How well do first-principles methods describe SrYb2O4 (Pnma)?

Volume
- calculated, r2SCAN: 14.03 Å³/atom
- expt.: 13.99 Å³/atom (diffraction)

Density
- calculated, r2SCAN: 8.42 g/cm³
- expt.: 8.42 g/cm³ (CaFe2O4 type, X-ray density, X-ray diffraction)